{"compound": "DyMnCo4", "space_group": "P63mc", "method": "r2SCAN meta-GGA", "atomic volume [Å^3/atom]": 13.9}
{"compound": "copper(I) ferrite", "space_group": "Pc, No. 7", "method": "r2SCAN+U", "bulk modulus B_0 [GPa]": 28, "experiment": "CuFeO2 (R-3m): bulk modulus = 148 GPa (powder, high-pressure X-ray diffraction)"}